* AlSb (space group F-43m): HSE06+D3 formation energy -0.18 eV/atom [experiment: formation enthalpy -50.4 kJ/mol (298 K, tabulated standard enthalpy)]